Calculated properties

Measurements on YAl2 (Fd-3m) find a formation enthalpy of -160.4 kJ/mol (Calvet calorimetry). DFT-r2SCAN gives YAl2 (P6/mmm) an E_form of -0.56 eV atom⁻¹. DFT-r2SCAN gives Ag2SrGeS4 (I222) a harmonic average of the effective mass of holes over crystal directions of 0.437 m0. vdW-DF-cx predicts that PtFrF6 (R-3m) (remark: doubtful: it includes the strain energy of another functional's geometry) has an E_form of -1.79 eV atom⁻¹. DFT-PBEsol predicts that barium zincate (BaZnO2) (R-3m) has an E_form of -1.95 eV atom⁻¹. PET-OMat-S (machine-learned potential) gives HgMnSeTe (P3m1) (remark: not the ground state) an E_form of -0.21 eV atom⁻¹. r²SCAN+D3(BJ)-ATM gives Ga6Se5S (P3m1) (pressure: 1.5 GPa) a V/N of 23.1 Å3/atom. DFT-PBEsol predicts that SnPbGe2Si2 (P-1) has a calculated band-gap energy of 0.00 eV. rigid-ion Morse (force field) gives ordered Ba2Si0.5Ge0.5O4 (Pmn21) (pressure: 8 GPa) (remark: without LO-TO splitting) a maximum zone-center phonon frequency (no LO-TO splitting) of 961 1/cm. DFT-PBEsol gives AlCs2Cl5 (I4mm) a V/N of 33.2 Å3/atom. DFT (LDA) predicts that LiAuTe2 (P3m1) has an E_form of -0.16 eV atom⁻¹. DFT-PBEsol predicts that AuSb (P63/mmc) (remark: doubtful: two programs disagree under PBEsol) has a basal-plane resistivity due to electron-phonon scattering at 300 K of 13.25 μΩ cm, a phonon resistivity ρ_ph parallel to c at T = 300 K of 12.87 μΩ cm and an e-ph coupling constant of 0.665. DFT-HSE06 predicts that SnMnSr2O6 (I4/m) has a V/N of 12.0 Å3/atom. DFT-r2SCAN gives AuVNb2 (P4/mmm) a V/N of 16.7 Å3/atom. PET-OMat-S (machine-learned potential) predicts that NiAuPb2 (P-3m1) (remark: without LO-TO splitting) has a maximum zone-center phonon frequency (no LO-TO splitting) of 187 1/cm. BEEF-vdW predicts that Pt2Cu5Fe (I4/mmm) (remark: not the ground state) has a magnetization M of 0.45 μB per atom. DFT-r2SCAN gives AlHg2AgSe3S (Cm) a lowest optical phonon frequency at Γ (imaginary shown as negative) of 19.16 1/cm.